First-principles data

| crystal | space group | case | theory | remark | volume per atom [Å3/atom] | experimental value |
|---|---|---|---|---|---|---|
| anti-Ruddlesden-Popper Ca4Sb2O | - | - | PET-OMat-S (machine-learned potential) | - | 26.0 | volume 25.53 Å³/atom (diffraction) |
| ordered W0.5Mo0.5C | Pmm2 | -1.6% strain applied along the [010] axis | DFT-PBEsol | - | 10.1 | - |
| K3Cu3As2 | R-3m | - | DFT (LDA) | - | 22.4 | - |
| Cu4OS | P-43m | - | PBE+U | - | 16.9 | - |
| δ-molybdenum mononitride | P6_3mc | -1% equibiaxial strain in (0001) | MACE-MPA-0 (machine-learned potential) | doubtful | 9.8 | unstrained MoN (P63mc): volume 10.01 Å³/atom (diffraction) |
| PbHfO3 (lead hafnate) | Amm2 | +2.4% equibiaxial strain in (100) | DFT (r2SCAN) | - | 14.6 | unstrained PbHfO3 (Pbam): volume 14.10 Å³/atom (100 K, diffraction) |
| TiZrCd2O6 | R3 | - | DFT-PBEsol | - | 12.4 | - |
| CuCo | P3m1 | -0.75% equibiaxial strain in (0001) | MEAM (force field) | - | 11.4 | - |